First-principles data

According to MACE-MPA-0 (machine-learned potential), KLaSiSe₂S₂ (space group P2₁) has a volume of 29 Å³/atom.
At the HISS level, Cr₂InTaO₆ (space group R3) (remark: doubtful: this method may have relaxed the cell to another structure than the given one) shows a volume of 12 Å³/atom.
According to r2SCAN meta-GGA, Cr₃B₄ (space group Immm) (-2.4% uniaxial strain along [001], other dimensions held) has a density of states within about 0.2 eV of the Fermi level of 0.613 states/eV per atom, an energy relative to the unstrained cell of 10.01 meV/atom and a uniaxial stress, positive in tension of -17.09 GPa.
At the MACE-MPA-0 (machine-learned potential) level, GeZr₃SnO₁₀ (space group R3m) shows a lowest optical phonon at the zone centre (negative if imaginary) of -147.9 cm⁻¹.
According to r2SCAN meta-GGA, BaSrCo₂O₆ (space group P6̄m2) has a density of 5.854 g/cm³, a mean distance to the nearest neighbour of 2.049 Å, a lattice constant a of 5.539 Å, a lattice constant c of 4.685 Å and a shortest distance from Co to another atom of 1.866 Å.
According to BLYP, LaYAgAl (space group P4mm) has a computed band gap of 0.0 eV.
At the DFT-LDA level, NbMo₃CN₃ (space group P3m1) shows a density of states within about 0.2 eV of the Fermi level of 0.349 states/eV per atom.
At the r2SCAN meta-GGA level, Ag₃AsS₄ (space group Pmn2₁) shows a hole mass (harmonic mean over directions) of 0.631 m_e.
According to SCAN+rVV10, zinc-blende AlN (at 12 GPa) (remark: doubtful) has a hole mass (harmonic mean over directions) of 0.710 m_e.
According to SevenNet-0+D3(BJ) (machine-learned potential), perovskite YScO₃ (+0.5% uniaxial strain along [100]) has an energy relative to the unstrained cell of 0.220 meV/atom and a uniaxial stress, positive in tension of 1.147 GPa.
According to PET-OMAD-S (machine-learned potential), Pd₅SnGe (space group P4/mmm) has an elastic constant C44 of 69.14 GPa, a Poisson's ratio (Hill average) of 0.337, a longitudinal speed of sound in a polycrystal of 4.722 km/s, a transverse speed of sound in a polycrystal of 2.343 km/s and an elastic Debye temperature of 312.0 K.
At the PET-OMat-S (machine-learned potential) level, Ba₂AlP₂ (space group Cmc2₁) shows a volume of 31 Å³/atom.
At the HSEsol level, ZrTiTe₄ (space group P2/m) shows a computed band gap of 0.0 eV.
In experiments on Ga2Se3 (α, sphalerite, F-43m), the smallest direct gap is 2.1 eV. At the r2SCAN meta-GGA level, Ga₂Se₃ (space group P6₁) shows a computed smallest direct gap of 1.423 eV.
As measured, CrB2 (P6/mmm) has a formation enthalpy of -129.8 kJ/mol, or -0.4484 eV/atom (hexagonal). According to LAK, AlB2-type CrB₂ (space group P6/mmm) has an energy of formation of -0.3 eV/atom.
At the DFT-LDA level, NbMo₂S₃Se₃ (space group P3m1) shows a computed band gap of 0.0 eV.
According to PET-OMat-S (machine-learned potential), FePd₃Ni₄ (space group I4/mmm) (remark: without LO-TO splitting) has a top optical phonon of 252 cm-1.
At the rev-vdW-DF2 level, HfMoWN₃ (space group Imm2) shows a density of states within about 0.2 eV of the Fermi level of 0.539 states/eV per atom.
At the r2SCAN+D3(BJ) level, ZrPtS₄ (space group P2/m) (-1% biaxial strain in the (100) plane) shows a lattice constant a of 5.821 Å, a lattice constant b of 3.579 Å, a lattice constant c of 5.859 Å, a density of 5.643 g/cm³, a mean distance to the nearest neighbour of 2.442 Å and a shortest distance from Zr to its first shell of neighbours of 2.547 Å.
At the SevenNet-0 (machine-learned potential) level, NbCo₃Ge₂ (space group P4/mmm) shows a lowest optical phonon at the zone centre (negative if imaginary) of 53.63 cm⁻¹.
According to SevenNet-l3i5 (machine-learned potential), Mn₂AlInN (space group P4/mmm) has an elastic constant C44 of 15.51 GPa, a Poisson's ratio (Hill average) of 0.387, a longitudinal speed of sound in a polycrystal of 4.380 km/s, a transverse speed of sound in a polycrystal of 1.883 km/s and an elastic Debye temperature of 273.4 K.
According to r2SCAN-L, Hf₄FeZn (space group P4/mmm) has a density of states within about 0.2 eV of the Fermi level of 0.572 states/eV per atom.
According to PET-OMat-S (machine-learned potential), Co₃Ni₄ (space group C2/m) has a lowest optical phonon at the zone centre (negative if imaginary) of 161.8 cm⁻¹.
Measurements on unstrained ZnGeP2 (I-42d) find a volume of 20.05 Å³/atom (diffraction). According to GGA-PBEsol, chalcopyrite-type ZnGeP₂ (-0.5% biaxial strain in the (110) plane) has a volume of 20 Å³/atom.
According to DFT-LDA, cubic SrVO₃ (space group Pm3̄m) (+4.5% shear strain between [110] and [001]) (remark: doubtful: the k-mesh, or the interpolation on it, may be too coarse) has a net moment of 0.1 μB/atom.
At the GGA-PBE level, CaMg₂Co₆Ni₃ (space group R3̄m) shows a net moment of 0.8 μB/atom.
According to vdW-DF3-opt2, Na₃Ba₃P₂Bi (space group P6̄2m) (at 3 GPa) has a hole mass (harmonic mean over directions) of 0.295 m_e.
According to HSE06 hybrid DFT, Sr₃Mg₂Cu₂As₄ (space group P3̄m1) has a lattice constant a of 4.348 Å, a lattice constant c of 15.99 Å, a density of 4.681 g/cm³ and a mean distance to the nearest neighbour of 2.753 Å.
According to MACE-MPA-0 (machine-learned potential), CuPtNi₂Al₂ (space group Amm2) has an energy of formation of -0.5 eV/atom.
According to DFT-LDA, Cs₃TaSe₄ (space group I4̄2m) has an energy of formation of -1.1 eV/atom.
At the WC level, Sc₄SeS₄ (space group C2/m) (remark: doubtful: it includes the strain energy of another functional's geometry) shows an energy of formation of -2.1 eV/atom.
At the PET-OMat-S (machine-learned potential) level, Ga₂Al₄As₃Sb₃ (space group P3m1) shows an energy of formation of -0.2 eV/atom.